r²SCAN+rVV10 predicts that Ta14Te7Se19 [R3, #146] has a max. atomic moment of 0.24 μB, a magnetic polarization J of 0.00 T, an absolute spin polarisation at the Fermi level of 0.00 % and a magnetic energy difference ΔE = E_other − EFM (lowest-energy other order) of -7 meV per magnetic atom.

r²SCAN gives BaSrRu4As4 [P4/mmm, #123] a magnetization M of 0.00 μB per atom.

r²SCAN predicts that the (001) surface of Mg3Rh2Pd2Bi [P4/nmm] (remark: on (001), S nearest to Bi, H to Rh) has a r²SCAN barrier height Eb for dissociative chemisorption of gaseous H2S of 0.72 eV, a ΔE‡_diss(H2S*, r²SCAN) of 0.86 eV and a r²SCAN transition state energy for dissociative chemisorption of H2S of 0.72 eV.

revTPSS gives SrZnSi [P-6m2] a formation energy from the elements of -0.41 eV/atom.

G₀W₀@r²SCAN (with r²SCAN's spin-orbit coupling added) predicts that Ge3Ir2Te3 [R-3] has a calculated G0W0+SOC direct band gap of 1.29 eV and a calculated Eg,dir − Eg (G0W0+SOC) of 0.00 eV.

r²SCAN gives TiPt2Cd(112) [I4/mmm, #139] a r2SCAN molecular adsorption energy of H2 of -0.30 eV.

r²SCAN+rVV10 predicts that RaHfSe3 [Pnma] has a volume per atom of 28.2 Å^3/atom.

HSE06 predicts that HgSn11(C2O4)12 [C2, #5] has a calculated band gap Eg of 2.85 eV.

G₀W₀@r²SCAN (with r²SCAN's spin-orbit coupling added) gives AlGeSe [P-3m1, #164] a calculated G0W0+SOC direct band gap of 1.69 eV and a calculated Eg,dir − Eg (G0W0+SOC) of 0.35 eV.

r²SCAN+U gives Sr2MgCrO6 [Fm-3m, #225] a density of 5.03 g cm⁻³ and an energy above the convex hull of competing phases of 109 meV/atom.

r²SCAN gives Zr3PbC2 MAX phase a weighted surface energy γ̄ (Wulff shape) of 1.77 J m-2, a relative area of the most exposed facet family in the Wulff construction of 38 %, a flatness of the Wulff construction of 1.03, a degree of elongation of the equilibrium particle shape of 1, a sphericity of the Wulff shape of 0.93 and a formation energy of a 5 nm nanoparticle of -0.656 eV/atom.

r²SCAN predicts that NiPt [Fd-3m, #227] has a max. atomic moment of 0.91 μB, a magnetic polarization J of 0.47 T, an absolute spin polarisation at the Fermi level of 58 % and a magnetic energy difference ΔE = E_other − EFM (lowest-energy other order) of 63 meV per magnetic atom. Measurements on Ni0.5Pt0.5 (alloy, Fm-3m) find an ordered moment of 0.28 μB (for Ni, magnetic diffuse neutron scattering). Measurements on NiPt (disordered, Fm-3m) find a saturation moment per atom of 0.25 μB (disordered, vibrating sample magnetometer).

r²SCAN gives TaWPt2 [I-4m2, #119] a formation energy from the elements of -0.26 eV/atom.

r²SCAN predicts that Ba4P2S(001) [I-42d, #122] has an E_surf of 0.61 J m-2.

r²SCAN gives WSeS (tungsten sulfoselenide) [Pnma, #62] a density of 7.92 g cm⁻³, an energy above the convex hull of competing phases of 0 meV/atom and an E_coh per atom of 5.24 eV/atom.

r²SCAN gives interstitial He in Na2Ti4O9 [C2/m] a binding energy Eb of one inserted He atom of -0.61 eV, a relaxation volume of one He interstitial of 4.7 Å3 and a difference in total cell magnetic moment (with minus without one interstitial He atom) of 0.00 μB.

r²SCAN predicts that CsBa2ReO6 [P21/c, #14] has a weighted surface energy γ̄ (Wulff shape) of 0.48 J m-2, a relative area of the most exposed facet family in the Wulff construction of 40 %, a flatness of the Wulff construction of 1.01, a degree of elongation of the equilibrium particle shape of 1.11, a sphericity of the Wulff shape of 0.91 and a formation energy of a 5 nm nanoparticle of -2.356 eV/atom.

r²SCAN+U, at the ground state's structure gives La6Sc4GaAl4BO24 [I-4c2] an estimated EC − E_5d(Ce³⁺) of 0.36 eV.

r²SCAN gives Na3B3Te2O12 [Ia-3d, #230] a G of 120 GPa and a modulus of elasticity in tension of 295 GPa.

HSE06 predicts that HgZn7S8 [P3m1, #156] has a calculated Eg (with SOC) of 2.79 eV.

G₀W₀@r²SCAN, before the exciton gives BaNb2O6 [P-31m] a calculated fundamental gap from G0W0 without electron–hole interaction of 5.37 eV.

r²SCAN gives TaNbC2 [P63/mmc, #194] (without spin polarization) a density of 11.10 g cm⁻³, an E_coh per atom of 8.00 eV/atom and a DOS(EF) of 0.224 per eV per atom.

r²SCAN predicts that NaBiS2 (sodium bismuth sulfide) [Fdd2, #43] has a volume per atom of 24.1 Å^3/atom.

r²SCAN+rVV10 gives W23Sn3Bi3 [Pma2, #28] a formation energy from the elements of 0.05 eV/atom.